DFT results

formula	symmetry	case	functional	remark	result	expt.
scheelite-type LuVO4	I41/a	Ta substitutional on vanadium, 1 out of 4	DD-r²SCANH	-	calculated widest gap near the Fermi level 4.902 eV; calculated gap between filled and empty levels 4.902 eV	undoped LuVO4 (I41/amd): band gap = 3.79 eV (normal-incidence reflectance maximum)
hexagonal LaCuO2	P63/mmc	Lu substitutional on La, 1 out of 8	HSE06	-	substitution energy 0.18 eV	-
tetragonal TaPd6Al	P4/mmm	Ag substitutional on Pd (next to 4 Al and 8 Pd), 1 out of 24	PBEsol	-	substitution energy 0.88 eV	-
Fe2O3	R-3c	Sb substituting for Fe, 1 in 16	mBEEF	-	density of states within about 0.4 eV of the Fermi level 0.351 states/eV per atom; spin polarisation near the Fermi level -98.13 %; net spin moment of the cell 73 μB; largest spin moment on one atom 4.152 μB	-
monoclinic Fe3Co2Pt3Ni4	Pm	-	TM	-	density of states within about 0.4 eV of the Fermi level 0.687 states/eV per atom; spin polarisation near the Fermi level -43.18 %; largest spin moment on one atom 2.968 μB	-
M-DyNbO4	-	-	HISS	-	calculated band gap 5.90 eV	band gap = 4.93 eV (monoclinic fergusonite, powder, UV-vis diffuse reflectance)
trigonal Hf3Zr3FeBi2	P31m	Ti substitutional on Zr, 1 out of 9	r²SCAN	-	density of states within about 0.4 eV of the Fermi level 0.757 states/eV per atom	-
MnFe2Ni	R-3m	-	PBEsol	doubtful	net moment 0.62 μB per atom	-
monoclinic TiAl5	C2/m	(010) surface plane, d_slab = 4.3 Å	MACE-MPA-0 (machine-learned potential)	-	surface energy 1.02 J/m²	-
rhombohedral Rh4Cu	R-3m	-	PBEsol	-	energy of formation 0.03 eV per atom	-
monoclinic Sr3Cu2Sn4	C2/m	-	PBEsol	-	energy of formation -0.50 eV per atom	-
triclinic MoReSn2S8	P1	Ge substitutional on Sn (site 1 of 2), 1 out of 6	HSE06	doubtful: it includes the strain energy of another functional's geometry	substitution energy 0.37 eV	-
orthorhombic LaPdIn4	Cmcm	(110) surface plane, d_slab = 8.8 Å	PBEsol	-	work function 3.65 eV	-
orthorhombic Sr3AsBi	Pmmn	-	r²SCAN+SOC	-	hole mass (harmonic mean over directions) 0.633 m_e	-
tetragonal Ba2NiN2	I4/mmm	-	SevenNet-0 (machine-learned potential)	-	energy of formation -0.49 eV per atom	-
CsCl-type RuSi	Pm-3m	Sc substitutional on Ru, 1 out of 16	r²SCAN-L	-	density of states within about 0.4 eV of the Fermi level 0.341 states/eV per atom	-